Calculated properties

- ordered Sn₀.₇₅Ge₀.₂₅O₂ (Cmmm), neutral vacancy on the tin sublattice (site 1 of 2), 24-atom cell, chemical potentials of the pure elements: MACE-MPA-0 (machine-learned potential) E_form 10.95 eV
- (110) fcc Co surface, 6.1 Å thick layer: PBEsol density of electronic states g(E) within roughly 0.2 eV on either side of the Fermi level 1.207 states/eV per atom, spin polarisation of the electronic states near the Fermi level -74.23 %, highest spin moment of any atom 1.804 Bohr magnetons
- (112̄0) GaAlNAs surface (P3m1), 7.2 Å thick layer: rSCAN (remark: doubtful: it includes the strain energy of another functional's geometry) surface energy 0.20 J m-2
- Si₄Ge₃C (P4̄3m), aluminum dopant on a silicon site, with 12.5% aluminum: PBE lattice parameter a 5.315 Å, average distance from the dopant site to its nearest neighbor 2.038 Å, lattice volume change on a per-atom basis 0.873 %
- PdP₂ (C2/c): r2SCAN lattice parameter a 6.895 Å, lattice parameter b 5.859 Å, c 5.880 Å, theoretical density 5.537 g/cm3, nearest-neighbor distance averaged over all atoms 2.254 Å, angle between the a and c axes of the conventional cell 121.7 degrees; vs measured: density = 5.631 g/cm³ (monoclinic, single crystal, X-ray density, single-crystal X-ray diffraction)
- 2H-WSSe (P63mc), neutral W interstitial, 24-atom cell: rev-vdW-DF2 (remark: doubtful: the cells may differ in a second way, such as a distortion that only some of them made, so their differences needn't come from the stated change) calculated E_LUMO − E_HOMO 0.000 eV
- MgPbZr2S6 (Pm): PBEsol lattice parameter a 4.325 Å, lattice parameter b 9.962 Å, c 6.294 Å
- ordered W₀.₅Mo₀.₅Te₂ (Pm), antimony dopant on a tellurium site (site 4 of 8), 1/16 substitution: PBE+D3(BJ) lattice parameter a 6.304 Å, lattice parameter b 3.469 Å, c 13.19 Å, mean distance between the dopant and its 3 nearest neighbours 2.751 Å, lattice volume change on a per-atom basis -1.181 %
- ordered ZnTe₀.₂₅S₀.₇₅ (P4̄3m): PBEsol theoretical density 4.737 g/cm3, nearest-neighbor distance averaged over all atoms 2.378 Å, lattice parameter a 5.541 Å, avg. distance from Te to its 4 NNs 2.546 Å, avg. distance from S to its 4 NNs 2.355 Å
- (100) PtNiGe₂ surface (Pmn2₁), 5.4 Å thick layer: r2SCAN density of electronic states g(E) within roughly 0.2 eV on either side of the Fermi level 0.523 states/eV per atom
- BiTeI (P3m1), nanosheet, 3-layer: PBEsol+D3(BJ) calculated bandgap 0.80 eV; vs measured: bulk BiTeI (P3m1): optical gap = 0.46 eV (E parallel to c, possibly direct transition)
- Bi2Sb4TeSe8, sheet: HSE06 (remark: doubtful: it includes the strain energy of another functional's geometry) mixing enthalpy ΔH_mix with respect to Bi₂Sb₄Te₉ and Bi₂Sb₄Se₉ in the same 2D structure 12.10 meV atom⁻¹
- Mn₂RuGe (F4̄3m): PBEsol (remark: doubtful) magnetization M 0.50 Bohr magnetons per atom
- LaCu₂ (P6/mmm): PBEsol mean atomic volume 19.7 A^3/atom; vs measured: volume = 20.81 Å³/atom (diffraction)
- (010) CsInTe₃ surface (P2₁/c), 6.6 Å thick layer: HSE06@PBE IP 4.97 eV
- (010) VW₃ surface (Cmmm), 6.7 Å thick layer: r²SCAN+SOC (remark: doubtful: it includes the strain energy of another functional's geometry) surface energy 3.52 J m-2